First-principles data

perovskite KZnF3 in Pm-3m
functional: r²SCAN+rVV10
static k value: 8
observed: static permittivity = 8.6 (single crystal, infrared reflectivity at room temperature)

α-titanium silicon carbide
functional: PBE0
rigidity modulus μ of the isotropic aggregate: 162 GPa
isotropic modulus of elasticity E: 385 GPa
isotropic transverse contraction ratio: 0.191
C11: 414 GPa
C12: 96.1 GPa
C13: 112 GPa
observed: shear modulus = 142 GPa (polycrystal), Young's modulus = 330 GPa (approximate value), Poisson's ratio = 0.192

SmCrO3 in Pnma
functional: revPBE+D3
a-axis lattice constant: 5.542 Å
unit cell dimension b: 7.639 Å
c: 5.335 Å
observed: a = 5.482, b = 7.632, c = 5.363 Å (orthorhombic perovskite, Pnma setting, powder XRD, on the paper's own axes)

hausmannite (trimanganese tetraoxide), structure optimized with r2SCAN+U
functional: RPA
bulk modulus B0: 140 GPa
observed: bulk modulus = 137.4 GPa

LuNiC₂ in Amm2
functional: vdW-DF-cx
longitudinal sound velocity: 5.84 km/s
S-wave velocity VS: 3.38 km/s
θ_Debye: 494 K
observed: LuNiC2 (monoclinic CDW superstructure, Cm): Debye temperature = 500 K (single crystal, calorimetric, low temperature specific heat)

half-Heusler ZrCoSb in F4̄3m
functional: rev-vdW-DF2
a-axis lattice constant: 6.066 Å
observed: a = 6.068 Å (MgAgAs type (half-Heusler))

cubic SrTiO3 in Pm-3m
functional: optB86b-vdW
a-axis lattice constant: 3.910 Å
observed: a = 3.905 Å

K₃SbS₄ (potassium thioantimonate) in Cmc2₁
functional: HSE06, corrected for spin-orbit coupling
computed smallest direct band-gap energy Eg,dir: 3.43 eV

aragonite (calcium carbonate)
functional: revPBE+D3
a-axis lattice constant: 5.740 Å
unit cell dimension b: 4.997 Å
c: 7.971 Å
observed: a = 7.15, b = 8.48, c = 4.13 Å (diffraction, on the paper's own axes)

pyrite-type manganese ditelluride
functional: revPBE
m_spin(Mn): 4.11 Bohr magnetons
observed: ordered moment = 5 μB (pyrite, for Mn)

zinc-blende GaSb in F-43m
functional: OFR2
bulk modulus B0: 63 GPa
observed: bulk modulus = 56 GPa (zincblende)

Cd4As2Br3 in Pa-3, on the r2SCAN+rVV10 structure
functional: HSE06 with spin-orbit coupling
computed band-gap energy: 1.9 eV

titanite (calcium titanium silicate) in C2/c
functional: RPBE
enthalpy of formation: -2.9 eV per atom
observed: CaTiSiO5 (titanite, P21/c): formation enthalpy = -2598 kJ/mol

corundum-type Mg₄Nb₂O₉
functional: HSE06
static k value: 13
observed: static permittivity = 11 (ceramic, at microwave frequency)

scheelite-type strontium molybdate in I4₁/a
functional: vdW-DF2
volume per atom: 16 A^3/atom
observed: volume = 14.55 Å³/atom (diffraction)

cubic trivanadium silicide
functional: r²SCAN+D3
a-axis lattice constant: 4.648 Å
observed: a = 4.71 Å